Formula & Space group & Case & Functional & Remark & Result & observed \\
\hline
trigonal Ge$_{5}$Si & P3m1, no. 156 & +0.75% (11$\bar{2}$0) biaxial strain & PET-OMAD-S (machine-learned potential) & - & volume per atom 22.5 Å³ per atom & - \\
CsCl-type LiAg & Pm$\bar{3}$m, no. 221 & - & DFT (PBEsol) & - & DOS within ~0.2 eV of E$_{F}$ 0.296 states/eV per atom; average Fermi velocity 10.14 10⁵ m/s; ħω_p (directional average) 7.721 eV; orientationally averaged ρλ figure of merit 9.318 10⁻¹⁶ Ω m² & - \\
B2 AuZn & Pm$\bar{3}$m, no. 221 & +1% strain along the [111] axis, no transverse cell relaxation & DFT (PBEsol) & - & average nearest-neighbor distance 2.712 Å; shortest Au–neighbor distance in the first coordination shell 2.712 Å; distance from Au to its farthest first-shell neighbor 2.736 Å & - \\
BN & F-43m & - & DFT (LDA) & - & hole effective mass (harmonic mean over directions) 0.527 m_0 & - \\
tetragonal TaIr$_{2}$Al & P4/mmm, no. 123 & - & DFT (PBEsol) & - & electrical resistivity at 300 K 7.7 uOhm cm & - \\
antifluorite Na$_{2}$Te & - & - & DFT (LDA) & - & ν$_{H}$ 0.271; polycrystalline longitudinal sound velocity 3.561 km/s; speed of sound (shear waves, polycrystal) 1.996 km/s; Debye temperature Θ$_{D}$ from the average sound velocity 212.9 K & - \\
AlB2-type ZrB$_{2}$ & P6/mmm, no. 191 & under uniaxial strain of +0.8% in the [11$\bar{2}$0] direction & DFT (r2SCAN) & - & electron-phonon coupling parameter 0.128; conduction-electron mean free path at room temperature 46.37 nm & - \\
rock salt ScN & - & under uniaxial strain of +0.8% in the [110] direction & PW91 & - & DOS within ~0.2 eV of E$_{F}$ 0.020 states/eV per atom; ΔE vs. the undeformed cell 0.763 meV/atom; applied uniaxial stress (σ > 0 for tension) 2.963 GPa & - \\
rock-salt ScAs & Fm-3m & - & DFT (PBEsol) & without LO-TO splitting & highest phonon wavenumber at q = 0 (without LO–TO splitting) 249 1/cm & - \\
Heusler LiPd$_{2}$Ge & Fm$\bar{3}$m, no. 225 & under uniaxial strain of -3% in the [001] direction & DFT (PBEsol) & - & product of resistivity and electron mean free path in the ab plane 7.511 10⁻¹⁶ Ω m²; product of resistivity and electron mean free path along the c direction 8.701 10⁻¹⁶ Ω m²; applied uniaxial stress (σ > 0 for tension) -0.051 GPa & - \\
NaCl-type SnSb & - & - & DFT (PBE) & - & volume per atom 29.5 Å³ per atom & volume = 28.79 Å³/atom (diffraction) \\
LaRbS2 & R-3m & - & PET-OMAD-S (machine-learned potential) & - & bulk modulus B 33 GPa & - \\